Simulation summary

trigonal Ta₄Sn₄C₅Ge₃ (space group P3m1, no. 156)
functional: rev-vdW-DF2
calculated density: 8.321 g/cm3
average nearest-neighbour interatomic distance: 2.304 Å
lattice parameter along the a axis: 3.428 Å
mean distance between the Ta site and its first-shell neighbors: 2.086 Å

monoclinic ordered AlAs₀.₇₅Sb₀.₂₅ (space group Cm, no. 8), +1.5% biaxial strain in the (010) plane
functional: SevenNet-0+D3(BJ) (machine-learned potential)
mean atomic volume: 24.5 Å^3/atom

cubic MnSrO₃ (space group Pm3̄m, no. 221), at 4.5 GPa
functional: PBEsol
mean atomic volume: 10.6 Å^3/atom
expt.: MnSrO3 (P63/mmc) at ambient pressure: volume = 11.64 Å³/atom (diffraction)

monoclinic Mo₃WSe₄Te₄ (space group Pm, no. 6), +1.5% biaxial strain in the (001) plane
functional: rev-vdW-DF2
energy difference ΔE with respect to the unstrained lattice: 5.372 meV/atom
mean in-plane stress (negative in compression): 2.524 GPa

trigonal InSc₂N₃ (space group P3̄m1, no. 164), on the lattice of Sc2GaN3
functional: PBE
m_e*: 0.51 mₑ

tetragonal AlAg₂Zn₂As (space group P4mm, no. 99)
functional: PBEsol
mean atomic volume: 16.9 Å^3/atom

rhombohedral ordered Mg₀.₆Zn₀.₄O (space group R3̄m, no. 166)
functional: SCAN
m_e*: 0.35 mₑ

Mo2S3Se (space group P21/m)
functional: HSE06
remark: doubtful: it includes the strain energy of another functional's geometry
energy relative to the ordered Pmm2 structure: -1.474 meV/atom

Pt₃SnSe₈, ultrathin sheet
functional: LDA
E_vac − E_CBM: 4.85 eV

trigonal InScTe₃ (space group P3m1, no. 156)
functional: r2SCAN+D3(BJ)
calculated bandgap energy: 0.58 eV

monoclinic MnGeS₂ (space group C2/m, no. 12), -1% biaxial strain in the (001) plane
functional: PBE
total magnetic moment per atom: 0.00 Bohr magnetons per atom

monoclinic Ni₃IrGe₂Si₂ (space group Pm, no. 6), +1.5% biaxial strain in the (100) plane
functional: PBEsol
density of states within about 0.2 eV of the Fermi energy: 0.301 states/eV per atom
energy difference ΔE with respect to the unstrained lattice: 3.805 meV/atom
mean in-plane stress (negative in compression): 3.434 GPa

tetragonal Sn₂SrMg₂S₅ (space group I4/mmm, no. 139)
functional: SCAN
calculated E_g^dir: 0.379 eV

rhombohedral InNaS₂ (space group R3̄m, no. 166), +1% biaxial strain in the (0001) plane
functional: LDA
calculated E_g^dir: 1.921 eV

tetragonal In₃P₂Sb (space group I4̄m2, no. 119), at 3 GPa
functional: PBEsol
mean atomic volume: 26.9 Å^3/atom

tetragonal Ir₂RhTa (space group P4/mmm, no. 123)
functional: SevenNet-0 (machine-learned potential)
lowest q = 0 optical phonon frequency ν_opt (minus sign if imaginary): 48.32 1/cm

trigonal InNO₄ (space group P3₂21, no. 154)
functional: SevenNet-0 (machine-learned potential)
mean atomic volume: 11.1 Å^3/atom

monoclinic SnSrO₂ (space group P2₁/m, no. 11)
functional: r2SCAN
m_e*: 0.94 mₑ

orthorhombic Mg₃SSeTe (space group Imm2, no. 44)
functional: PBE
ΔH_f: -1.15 eV per atom

monoclinic Al₄Ga₃YN₈ (space group Pm, no. 6)
functional: LDA
m_e*: 0.26 mₑ

monoclinic ordered Mg₀.₃₇₅Hg₀.₆₂₅O (space group Pm, no. 6)
functional: MACE-MPA-0 (machine-learned potential)
arithmetic mean of the Voigt and Reuss shear moduli: 19.11 GPa
E_VRH: 53.39 GPa
ν_H: 0.397
longitudinal sound velocity v_l (polycrystalline): 3.758 km s⁻¹
transverse sound velocity v_t of the polycrystalline aggregate: 1.555 km s⁻¹
θ_D from the mean sound velocity: 208.7 K

trigonal ordered Ge₀.₁₂₅Si₀.₈₇₅C (space group P3m1, no. 156), +2% uniaxial strain along [0001]
functional: PBEsol
m_e*: 0.36 mₑ

monoclinic Pd₃RuSi₈ (space group C2/m, no. 12), at 4.5 GPa
functional: PET-OMat-S (machine-learned potential)
mean atomic volume: 15.4 Å^3/atom

orthorhombic B₄PAs₂Sb (space group Pmm2, no. 25)
functional: GFN1-xTB (tight binding)
θ_D from the mean sound velocity: 646.5 K